[r2SCAN] hexagonal NbMo₂N₃ (niobium molybdenum nitride) (P6̄m2, no. 187), +1% biaxial strain parallel to (101̄0), zero out-of-plane strain: average DOS within approximately ±0.4 eV of the Fermi level = 0.432 states/eV per atom, total energy per atom referenced to zero strain = 5.187 meV per atom, average in-plane normal stress (+ tensile, − compressive) = 8.331 GPa
[PET-OMat-S (machine-learned potential)] Ti2V3Mo3 (Pmm2): bulk modulus = 175 GPa
[r2SCAN] orthorhombic Ti₂N₂O (Cmc2₁, no. 36): bulk modulus = 96 GPa
[GW (G0W0@LDA)] cubic magnesium oxide (MgO) (F4̄3m, no. 216): calculated band-gap energy = 6.20 eV; vs expt.: MgO (Fm-3m): band gap = 7.8 eV
[PBEsol] ZrTiSi4 (Amm2), +1.2% biaxial strain in the (001) plane: average DOS within approximately ±0.2 eV of the Fermi level = 0.247 states/eV per atom, total energy per atom referenced to zero strain = 4.317 meV per atom, average in-plane normal stress (+ tensile, − compressive) = 3.738 GPa
[PBEsol] Al₂PBr, two-dimensional crystal: E_vac − E_CBM = 4.35 eV
[PBEsol] orthorhombic CoCu intermetallic (Pmm2, no. 25): average DOS within approximately ±0.2 eV of the Fermi level = 1.083 states/eV per atom, spin polarization around the Fermi energy = -68.46 %, maximum local spin moment = 1.592 μB
[LDA] SnSi3O8 (Fmm2), at 2 GPa: average electron effective mass = 0.90 m0
[PET-MAD-S 1.6 (machine-learned potential)] cubic LiRuIn₂ intermetallic (Fm3̄m, no. 225): bulk modulus = 103 GPa
[r2SCAN] trigonal Pb₃S₂Se (P31m, no. 157): hole eff. mass (directional harmonic avg.) = 0.256 m0
[r2SCAN] orthorhombic Si₄C₃Ge (Amm2, no. 38), -1% axial strain in the [001] direction: unit cell dimension a = 3.214 Å, lattice parameter b = 6.683 Å, c-axis lattice parameter = 9.345 Å, density = 3.656 g/cc, mean nearest-neighbour distance = 1.955 Å, d_min(Ge–first shell) = 2.212 Å
[PBEsol] tetragonal HfSnO₄ (hafnium tin oxide) (P4̄m2, no. 115): calculated smallest direct gap = 2.030 eV
[r2SCAN] trigonal Al₂NP (P3m1, no. 156) (remark: doubtful): C44 = 59.03 GPa, VRH Poisson's ratio = 0.276, empirically estimated Vickers hardness = 9.808 GPa, isotropic aggregate VP = 8.736 km/s, transverse sound velocity vt of the polycrystalline aggregate = 4.860 km/s, Debye characteristic temperature from elastic data = 654.3 K
[GFN1-xTB (tight binding)] monoclinic SnSi₄ (tin silicide) (Cm, no. 8), (010)-plane biaxial strain: +1%: total energy per atom referenced to zero strain = 2.295 meV per atom, average in-plane normal stress (+ tensile, − compressive) = 1.535 GPa
[PBE+D3(BJ)] orthorhombic CuAgAs₂S₂ (Pmn2₁, no. 31), -0.5% axial strain in the [100] direction: average DOS within approximately ±0.4 eV of the Fermi level = 0.085 states/eV per atom
[PBEsol] rhombohedral BiLi₂SbO₆ (R3, no. 146), (0001)-plane biaxial strain: -1.6%: total energy per atom referenced to zero strain = 5.823 meV per atom, average in-plane normal stress (+ tensile, − compressive) = -4.612 GPa
[PET-OMat-S (machine-learned potential)] monoclinic GeSSe (P2/m, no. 10) (remark: doubtful: it includes the strain energy of another functional's geometry): formation energy from the elements = -0.14 eV per atom
[GW (G0W0@PBE)] cubic Al₄SbAs₃ (P4̄3m, no. 215), (001)-plane biaxial strain: +1.5%: calculated band-gap energy = 1.16 eV
[LDA] trigonal ReMoSe₃Te (P3m1, no. 156), 3 GPa: average DOS within approximately ±0.2 eV of the Fermi level = 0.590 states/eV per atom, spin polarization around the Fermi energy = 5.18 %, maximum local spin moment = 0.221 μB
[PBEsol] tetragonal MgZnTe₂ (magnesium zinc telluride) (P4̄m2, no. 115), +3% biaxial strain parallel to (001), zero out-of-plane strain (remark: without LO-TO splitting): top zone-centre optical mode = 250 cm-1
[PBEsol] monoclinic BaSnS₂ (barium tin sulfide) (P2₁/c, no. 14), uniaxially strained by +2% along [010], zero transverse strain: hole eff. mass (directional harmonic avg.) = 0.392 m0, total energy per atom referenced to zero strain = 1.493 meV per atom, σ (uniaxial, tension positive) = 0.821 GPa
[PBE] tetragonal Ge₃C (P4̄m2, no. 115): formation energy from the elements = 0.53 eV per atom
[SCAN] monoclinic In₂Ga₃AlP₆ (indium gallium aluminum phosphide) (Cm, no. 8) (remark: doubtful: it includes the strain energy of another functional's geometry): formation energy from the elements = -0.43 eV per atom
[GW (G0W0@PBE)] cubic aluminum fluoride: calculated band-gap energy = 12.12 eV; vs expt.: AlF3 (R-3c): band gap = 11.0 eV (approximate value)